cubic MnPdF6 [Fm-3m]
functional: DFT (PBE)
mean atomic volume: 16 Å3/atom

hexagonal AcZnNS [P6_3mc]
functional: r2SCAN+rVV10
calculated VBM–CBM gap: 1.5 eV

trigonal VReCl6 [P31m]
functional: r2SCAN+U
mean atomic volume: 26 Å3/atom

cubic BHS [P2_13]
functional: r2SCAN meta-GGA
mean atomic volume: 11 Å3/atom

MgBeC [F-43m]
functional: DFT (PBE)
net magnetic moment μ: 0.0 μ_B/atom

GdScS3 [Pnma]
functional: r2SCAN meta-GGA
calculated smallest direct band-gap energy Eg,dir: 2.09 eV
experiment: band gap = 2.1 eV (optical band gap)

monoclinic CsAgTiO3 [C2/c]
functional: HSE06 hybrid DFT
net magnetic moment μ: 0.0 μ_B/atom

orthorhombic Y2RuGa3 [Cmcm]
functional: r2SCAN meta-GGA
calculated VBM–CBM gap: 0.0 eV